{"compound": "ScSn2TaO6", "space_group": "Fm-3m", "method": "SCAN+rVV10", "volume per atom [A^3/atom]": 13}
{"compound": "Ni2P", "space_group": "I4/mcm", "method": "BLYP", "remark": "doubtful: it includes the strain energy of another functional's geometry", "formation enthalpy [eV atom⁻¹]": -0.1, "experiment": "Ni2P (hexagonal, P-62m): formation enthalpy = -184.9 kJ/mol (298 K)"}
{"compound": "Pb2Ge2SSe3", "space_group": "Cmmm", "method": "revTPSS", "calculated bandgap energy [eV]": 0.0}
{"compound": "Pb2CaB2Se6", "space_group": "C2/m", "method": "DFT-HSE06", "average distance from the Pb site to its 9 nearest neighbors [Å]": 3.456}
{"compound": "Mn2Co4AlGe", "space_group": "R-3m", "method": "DFT-HSE06", "calculated bandgap energy [eV]": 0.0}
{"compound": "Hg2Sn2TeSSe2", "space_group": "Cm", "method": "DFT-HSE06", "density of states N(E) averaged over approximately EF ± 0.2 eV [states/eV per atom]": 0.132}
{"compound": "Ge6Si5C5", "space_group": "Cm", "method": "DFT-PBEsol", "density of states N(E) averaged over approximately EF ± 0.4 eV [states/eV per atom]": 0.233}
{"compound": "LiLuNiSi", "space_group": "F-43m", "method": "HISS", "calculated bandgap energy [eV]": 0.8}
{"compound": "Zn2CdSe3", "space_group": "Cmc2_1", "method": "DFT-PBEsol", "formation enthalpy [eV atom⁻¹]": -0.6}
{"compound": "LiBGeS4", "space_group": "I-4", "method": "WC", "remark": "doubtful: it includes the strain energy of another functional's geometry", "formation enthalpy [eV atom⁻¹]": -0.6}
{"compound": "IrRhSi2", "space_group": "P2_1/m", "system": "+0.5% (010) biaxial strain", "method": "DFT-r2SCAN", "ΔE vs. the undeformed cell [meV atom⁻¹]": 0.712, "half-trace of the in-plane stress tensor (compression negative) [GPa]": 1.626}
{"compound": "Ba2FeNbO6", "space_group": "P4/mmm", "system": "P4/mmm order with 67% unlike pairs", "method": "mBEEF", "net magnetization [μB/atom]": 0.5}
{"compound": "Sn3STe2", "space_group": "C2/m", "system": "fixed Ge3STe2 cell", "method": "DFT-r2SCAN", "G_Hill [GPa]": 29.16, "Young's modulus (Voigt–Reuss–Hill average) [GPa]": 77.04, "Voigt-Reuss-Hill Poisson ratio ν_VRH": 0.321, "speed of sound (longitudinal, polycrystalline) [km/s]": 4.019, "polycrystalline shear wave velocity [km/s]": 2.063, "Debye temperature from elastic wave velocities [K]": 232.2}
{"compound": "Cs4CdSc2Cl12", "space_group": "R-3m", "system": "+2.25% shear strain between [11-20] and [1-100]", "method": "DFT-PBEsol", "remark": "doubtful", "hole effective mass mh* harmonically averaged over directions [m_0]": 1.674}
{"compound": "Si4GeSn3", "space_group": "P3m1", "system": "-0.8% (0001) biaxial strain", "method": "GFN1-xTB (tight binding)", "ΔE vs. the undeformed cell [meV atom⁻¹]": 1.204, "half-trace of the in-plane stress tensor (compression negative) [GPa]": -0.870}
{"compound": "B1 indium(III) nitride", "method": "WC", "remark": "without LO-TO splitting", "top zone-centre optical mode [cm^-1]": 282, "experiment": "InN (F-43m): highest zone-centre phonon = 457 cm⁻¹ (film, Raman scattering)"}
{"compound": "BaSnF6 (barium hexafluorostannate)", "space_group": "Fm-3m", "system": "+0.8% (111) biaxial strain", "method": "PET-MAD-S 1.6+D3(BJ) (machine-learned potential)", "ΔE vs. the undeformed cell [meV atom⁻¹]": 0.194, "half-trace of the in-plane stress tensor (compression negative) [GPa]": 0.143}
{"compound": "Y2CuO4", "space_group": "I4/mmm", "method": "DFT-PBEsol", "K0 [GPa]": 159}
{"compound": "Ti2Nb3Co5", "space_group": "P4/mmm", "method": "rVV10", "remark": "doubtful: it includes the strain energy of another functional's geometry", "formation enthalpy [eV atom⁻¹]": -0.2}
{"compound": "CsPbCO3H", "space_group": "P-6m2", "system": "at 3 GPa", "method": "PET-OMat-S (machine-learned potential)", "volume per atom [A^3/atom]": 17}
{"compound": "Mg3Zn3S2Se4", "space_group": "P3m1", "system": "at 1 GPa", "method": "RS-DDH", "calculated bandgap energy [eV]": 3.1}
{"compound": "K4Li2AlGaP4", "space_group": "I222", "system": "at 6 GPa", "method": "DFT-PBEsol", "volume per atom [A^3/atom]": 20}
{"compound": "ZnWO4", "space_group": "P2/c", "system": "+2% uniaxial strain along [001], other dimensions held", "method": "DFT-HSE06", "⟨dNN⟩ [Å]": 1.877, "shortest O–neighbor distance in the first coordination shell [Å]": 1.788, "longest O bond length in the first coordination shell [Å]": 2.136}
{"compound": "Ba3Ge2Si2", "space_group": "Immm", "system": "+1.5% (001) biaxial strain", "method": "DFT-r2SCAN", "volume per atom [A^3/atom]": 30}
{"compound": "Fe5Ga", "space_group": "C2/m", "system": "FM ordering", "method": "DFT-PBEsol", "density of states N(E) averaged over approximately EF ± 0.2 eV [states/eV per atom]": 0.658, "spin polarisation near the Fermi level [%]": 7.93, "largest atomic spin magnetic moment [μB]": 2.269}
{"compound": "CsRbLa2O4", "space_group": "P-6m2", "system": "-2% uniaxial deformation along [1-100]", "method": "DFT-HSE06", "optical absorption threshold at 10 per micron [eV]": 5.578, "reflectance (589 nm) [%]": 9.415, "optical constant n at 589 nm": 1.885, "k at 589 nm": 0.000, "optical constant n at 193 nm": 2.272, "k at 193 nm": 0.334}
{"compound": "C3O2 (tricarbon dioxide)", "space_group": "Cmce", "method": "rev-vdW-DF2", "remark": "doubtful", "hole effective mass mh* harmonically averaged over directions [m_0]": 2.943}
{"compound": "AgAlSiTe2Se2", "space_group": "C2", "system": "C2 ordering, 33% unlike pairs", "method": "PET-OMAD-S (machine-learned potential)", "formation enthalpy [eV atom⁻¹]": -0.3}
{"compound": "K2ZrTiO6", "space_group": "Cm", "system": "+0.8% uniaxial deformation along [100]", "method": "DFT-r2SCAN", "calculated smallest direct gap [eV]": 2.823}
{"compound": "Ta2Ru", "space_group": "C2/m", "system": "-2.4% uniaxial deformation along [100]", "method": "DFT-PBEsol", "volume per atom [A^3/atom]": 16}
{"compound": "CrB-type molybdenum monoboride", "system": "+1% (100) biaxial strain", "method": "DFT (LDA)", "density of states N(E) averaged over approximately EF ± 0.2 eV [states/eV per atom]": 0.469, "Fermi-surface average of vF [10⁵ m/s]": 5.613}
{"compound": "C10H6Tl2F4N4", "space_group": "C2/m", "system": "at 2 GPa", "method": "HSE06+D3(BJ)", "remark": "doubtful", "hole effective mass mh* harmonically averaged over directions [m_0]": 2.222}